Crystal, Space group, System, Functional, Remark, Result, expt.
Rh + Pd system (two neutral atoms in free space), -, "lowest state identified, spin-unrestricted SCF", scalar-relativistic r2SCAN, -, net number of unpaired spins (0.35 Å apart) 5; net number of unpaired spins (0.4 Å apart) 3; net number of unpaired spins (0.45 Å apart) 5; net number of unpaired spins (0.9 Å apart) 3; net number of unpaired spins (1 Å apart) 3; net number of unpaired spins (1.1 Å apart) 3, -
8L MoS₂ (AbA BcB CaC AbA BcB CaC AbA BcB stacking), -, "anion positions in capital letters, lowest atomic plane first", HSE06 on r2SCAN+rVV10 geometries, not checked against measurements, theoretical band gap 1.3 eV, -
a regular As-As bond with added 2 H near the interface of Al2O3 on As-terminated In0.5Ga0.5As(001), -, "1.2 Å into the In0.5Ga0.5As from interface 1, the upper As-terminated (001) face of In0.5Ga0.5As against Al2O3", r²SCAN, one site in one model; this method missed its lab check, As-H bond length (charge state +2) 1.516 Å; harmonic As-H stretch wavenumber (charge state +2) 2141 cm-1; anharmonic As-H stretch wavenumber (charge state +2) 2058 cm-1; harmonic As-D stretch wavenumber (charge state +2) 1525 cm-1; anharmonic As-D stretch wavenumber (charge state +2) 1482 cm-1, -
post-reaction complex of the ligand exchange NbF₅ + SiH₂Cl₂ → NbClF₄ + SiH₂ClF in the gas phase, -, singlet state, ωB97X-D3(BJ), -, Nb-F distance (bond that the reaction breaks) 2.35 Å; Nb-F Mayer bond order (bond that the reaction breaks) 0.17; Si-Cl distance (bond that the reaction breaks) 3.23 Å; Si-Cl Mayer bond order (bond that the reaction breaks) 0.05; Nb-Cl distance (bond that the reaction forms) 2.34 Å; Nb-Cl Mayer bond order (bond that the reaction forms) 1.00, -
orthorhombic scandium monogermanide (ScGe), No. 63, -, r²SCAN, -, lattice constant a 4.0125 Å; lattice constant b 10.0843 Å; lattice constant c 3.7679 Å, "a = 4.007, b = 10.06, c = 3.762 Å (powder, diffraction, on the paper's own axes)"
single-layer Ga₂S₃ with an α-In₂Se₃-type structure, -, "at -4% biaxial strain, in a form with sixfold metals and the middle anion centred (AbCaB), on the polar form's lattice", HSE06 on r2SCAN+rVV10 geometries, not checked against measurements, energy relative to the polar form 293.04 meV per 5-atom cell, -
reaction Ir(acac)(CO)2(g) + SiH2Cl2(g) → IrSi(s) + CH3C(O)CHCCH2(g) + 1/2 CO2(g) + 3/2 CO(g) + 2 HCl(g) + 1/2 H2O(g), -, acac: acetylacetonate, ωB97M-V with measured sublimation enthalpies and rev-vdW-DF2's formation energy of the solid, this method missed its lab check, reaction enthalpy at 298 K 2.11 eV, -
"AlMe2Cl adsorbed on Ge(100)-(2×1), with one OH and one H on each dimer, and every OH on the same side of the row", -, "coverage 0.78 per nm², intact", r2SCAN+rVV10, -, "shortest bond from adsorbate Al to surface O 1.87 Å; shortest hydrogen bond (O-H···Cl, from the surface's H to the acceptor) 2.34 Å; largest change in Al-Cl bond length on adsorption 0.111 Å; largest change in Al-C bond length on adsorption 0.025 Å", -
β-Si₃N₄ (0001) facet functionalized with NH₂ at 6.0/nm² and NH at 6.0/nm², -, "C atom (in C9H21O3Ti; bonded to 3 H and C; one of 6 alike) of the adsorbed product of the step N-H* + Ti(OiPr)4 → N-Ti(OiPr)3* + iPrOH, adsorbate coverage of 0.67 per nm²", PBEsol ΔSCF on r2SCAN+rVV10 geometries, "its lab check passed, but had no case like this; the product may have lower forms", "core-level C 1s binding energy (from the vacuum level of the adsorbate-free surface, calibrated to one measured line) 289.18 eV", -
Ne + Cl system (two neutral atoms in free space), -, lowest electronic state identified, scalar-relativistic r2SCAN, -, energy of the next electron configuration found above the lowest (0.125 Å apart) 1 eV; energy of the next electron configuration found above the lowest (0.15 Å apart) 0.37 eV; energy of the next electron configuration found above the lowest (0.2 Å apart) 0.17 eV; energy of the next electron configuration found above the lowest (0.25 Å apart) 0.48 eV; energy of the next electron configuration found above the lowest (0.3 Å apart) 0.75 eV; energy of the next electron configuration found above the lowest (0.35 Å apart) 0.07 eV, -
[Fe(C₆H₄NO₂)(H₂O)₄]²⁺ complex in water, -, "octahedral, sextet, ligand bound by 1 carboxyl O and 1 ring N; ligand, in any protonation state: picolinate", ωB97M-V/SMD//B3LYP-D4 with no outer waters, -, intrinsic atomic orbital charge on Fe 1.95 e; intrinsic atomic orbital charge on the picolinate ligand -0.52 e; mean intrinsic atomic orbital charge per water ligand 0.14 e; intrinsic atomic orbital charge on the most positive H 0.453 e; spin population on Fe 4.36, -
aqueous-phase [CrF₂(OH)(H₂O)₃], -, spin-3/2 octahedral complex, B3LYP-D4/C-PCM with no outer waters, -, bond length from Cr to F 1.889 Å; bond length from Cr to hydroxide 1.890 Å; shortest bond length from Cr to water 2.066 Å; longest bond length from Cr to water 2.115 Å, -
a shorted capacitor of wurtzite GaN (0001) between N-ended WN(0001) electrodes, -, "8 cation planes thick, NiAs-type WN strained to fit the film, abrupt single-domain model", r2SCAN+rVV10, not checked against measurements, lower principal strain of the electrode to fit the film (positive if tensile) -2.5 %; higher principal strain of the electrode to fit the film (positive if tensile) -2.5 %, -
gaseous Ti(C5Me5)⁻, -, "triplet, anion of: (pentamethylcyclopentadienyl)titanium", PBE0-D3(BJ)//ωB97X-D3(BJ), "the singlet is spin-contaminated, so the true gap is probably about twice this; a ground state's spin is unsure", electronic energy of the singlet relative to the triplet 0.33 eV, -
"thermal ALD of Ru on Ru(10-15) from Ru(tmm)(CO)3, then O2, then H2", -, "doses: 10 Pa for 2 s then 100 Pa for 10 s then 100 Pa for 10 s, with 5 s purges, tmm: trimethylenemethane", a mean-field microkinetic model on r2SCAN+rVV10//rev-vdW-DF2 (worse than guessing on published processes), "this model missed its lab check; every site acts as a step edge in the model; the precursor already loosens a ligand as it lands; the model has no sink for the precursor's carbon, so any that stays limits growth", lowest temperature of the ALD window (scanned from 50 to 400 °C) 125 °C, -
α-quartz silica, No. 154, "Te_O center, net spin moment: 2 μB for charge +2, 1 μB for charge +1, metastable defect configuration for charge +1", HISS, -, mass-weighted displacement ΔQ between the charge states (+2/+1) 3.32 amu^½ Å; largest displacement of an atom between the charge states (+2/+1) 0.22 Å, -
TiSi2, Fddd, "0.2 at.% excess Ti, with a the shortest axis and c the longest", PBEsol + transition-state theory with r2SCAN vibrations, the same calculation in r2SCAN missed its lab check on diffusion in compounds; leaves out a mechanism that could be faster; a lower path may exist, Arrhenius activation energy at 300 °C of the net-transport (not tracer) diffusivity of Ti (along c) 3.41 eV; log10 of the net-transport (not tracer) diffusivity of Ti in cm²/s at 100 °C (along c) -47.5; log10 of the net-transport (not tracer) diffusivity of Ti in cm²/s at 300 °C (along c) -31.5; log10 of the net-transport (not tracer) diffusivity of Ti in cm²/s at 400 °C (along c) -27.0, -
hydroxylated m-ZrO₂(-111) surface (4.5 bridging OH/nm²), -, "reaction O-H* + HfCp2Me2 → O-Hf(C5H5)Me2* + CpH (HfCp2Me2 = bis(cyclopentadienyl)dimethylhafnium), supercell area 1.33 nm², p_gas = 10 Pa", transition-state theory on HSE06-D3(BJ)//r2SCAN+rVV10, r2SCAN+rVV10 missed its lab check on sticking probabilities; a lower path may exist; includes a rearrangement of the surface; with estimated vibrations, "log10 of the net rate per site in s⁻¹, ignoring competing reactions (150 °C) 3.9; log10 of the net rate per site in s⁻¹, ignoring competing reactions (250 °C) 3.8; log10 of the net rate per site in s⁻¹, ignoring competing reactions (350 °C) 3.1; log10 of the net rate per site in s⁻¹, ignoring competing reactions (450 °C) 2.4", -
the reaction CHNC* → CH* + CN* on Ir(111), -, -, rev-vdW-DF2, this method missed its lab check, activation barrier from the adsorbed reactant 0.76 eV, -
"e + COBr → O + CBr+ + 2e (dissociative ionization, gas phase)", -, -, PBE0-D3(BJ)//ωB97X-D3(BJ), not checked against measurements, thermochemical threshold energy at 0 K 16.49 eV, -
non-crystalline MgSiO₃, -, "reaction Mg-O + HF → Mg-F + H-O of one molecule with one Mg-O bond, averaged over 3 representative bonds", r2SCAN on r2SCAN+rVV10 geometries, the same calculation in r2SCAN+rVV10 missed its lab check on reaction energies; a learned potential made the glass; the search is unsure in glasses with a metal; many such bonds gave no path; at some sites the attacked bond doesn't fully break, "reaction energy (from the free gas and the empty glass, negative if favourable) -0.20 eV", -
Si(nPr)Cl3 adsorbed on amorphous HfO2 with 6.7 OH per nm², -, "coverage 0.84 per nm², reacted: split into SiC3H7Cl2 (on O) and Cl (on Hf), 1 Si-Cl bond opened", HSE06-D3//r2SCAN+rVV10, "not checked against measurements; one small patch, and a learned potential made the glass; other products may be lower", reactive adsorption energy from the gas (negative if exothermic) -2.02 eV, -
gaseous Ru(C4H6)(CO)2, -, name: (butadiene)dicarbonylruthenium, binary-encounter-Bethe (BEB) theory on Hartree-Fock orbitals with an ωB97M-V threshold, not checked against measurements; Hartree-Fock's electronic state may differ from DFT's, total electron-impact ionization cross section at 10 eV 0.378 Å²; total electron-impact ionization cross section at 12 eV 1.25 Å²; total electron-impact ionization cross section at 15 eV 2.96 Å²; total electron-impact ionization cross section at 20 eV 6.50 Å²; total electron-impact ionization cross section at 30 eV 12.6 Å²; total electron-impact ionization cross section at 50 eV 18.0 Å², -
SiCl₂F₂ adsorbed on the Si-terminated NbSi₂(10-12) surface, -, -, detailed balance with unit sticking on optB88-vdW//rev-vdW-DF2, the same calculation in rev-vdW-DF2 missed its lab check on binding energies, log10 of the desorption rate constant in s⁻¹ (200 °C) 12.2; log10 of the desorption rate constant in s⁻¹ (300 °C) 12.7; log10 of the desorption rate constant in s⁻¹ (400 °C) 13.1, -
H⁻ production by DEA to gas-phase RuH₂(PF₃)₃ with RuH(PF₃)₃ as the neutral fragment, -, -, PBE0-D3(BJ)//ωB97X-D3(BJ), not checked against measurements, thermochemical threshold energy at 0 K 2.42 eV, -
the gas-phase ion-pair formation e⁻ + Mg(OH)(OMe) → Mg(OMe)⁺ + OH⁻ + e⁻, -, -, CCSD(T)//ωB97X-D3(BJ), not checked against measurements, thermochemical threshold energy at 0 K 10.26 eV, -
V_Ga–O_N complex at the 180° (10-10) domain wall in wurtzite GaN, -, "zigzag-type IDB*, q = -2, defect coordinates (0.333, 0.667, 0) and (-0.333, 0.333, 0) referred to the non-polar parent structure, defect coverage of one per 99 Å² of wall, planar wall displacement", r2SCAN on r2SCAN+rVV10 geometries, "not checked against measurements; uncorrected for its images' field, which can attract the wall", highest overall climb for the wall to pass the defect (easier direction) 4.112 eV; highest overall climb for the wall to pass the defect (harder direction) 4.198 eV, -
amorphous In-Ga-Zn oxide (In:Ga:Zn = 1:3:2), -, "O atom (neighbours Ga at 1.93 Å (which has 4 O), Ga at 1.96 Å (3 O), Ga at 2.01 Å (4 O), In at 2.41 Å (5 O); 2.36 Å from the defect) at an O vacancy (charge 0; the missing O was bonded to 3 Ga; nearest metals Ga at 1.4 Å, Ga at 1.7 Å, Ga at 2.1 Å, Ga at 3.5 Å and Ga at 3.5 Å)", r2SCAN ΔSCF, not checked against measurements; a learned potential made the glass, core-level O 1s binding-energy shift (relative to its element's mean in the defect-free film) 0.83 eV, -
self-trapped holes (a peroxide at charge +2) in amorphous Ga2O3, -, "on atoms within a few Å of an O site at the top of the valence band, originally bonded to Ga at 1.87 Å, Ga at 1.98 Å, Ga at 2.07 Å, Fermi level at the conduction band minimum, against the perfect film", HSE06, "a learned potential made the glass; not checked against measurements, and a related check on crystals missed; a single hole may be bound too weakly; one site in one model", formation energy (charge +1) 2.41 eV, -
substitutional W at a site 4.6 Å below the Ta(110) surface, -, -, BEEF-vdW on rescaled rev-vdW-DF2 geometries, the same calculation in rev-vdW-DF2 missed its lab check on pure metals, "substitution energy (W taken from solid W, Ta returned to solid Ta) -0.20 eV", -
"a-InGaZnO₄ (low density, 4.75 g/cc)", -, "O atom (bonded to 2 In and 1 Zn; 3.59 Å from the defect) at an O vacancy holding one H (charge -1; as H on metal; the missing O was bonded to 1 In, 1 Ga and 1 Zn; nearest metals Zn at 1.6 Å, Ga at 2.0 Å, In at 2.5 Å, Ga at 3.2 Å and Zn at 3.7 Å)", LAK on r2SCAN geometries, "such values missed their lab check; a learned potential made the glass; metals trap two of the electrons, and in HSE06 such forms are almost never as stable as charge +1", quadrupole coupling C_Q of ¹⁷O 5.08 MHz, -
clean alpha-Al₂O₃ (0001), -, "reaction HfCl4 → HfCl3* + Cl* (dissociative adsorption), lateral cell area of 1.37 nm²", r2SCAN+rVV10, -, length of the new Hf-O bond in the product 1.98 Å; length of the new Cl-Al bond in the product 2.13 Å, -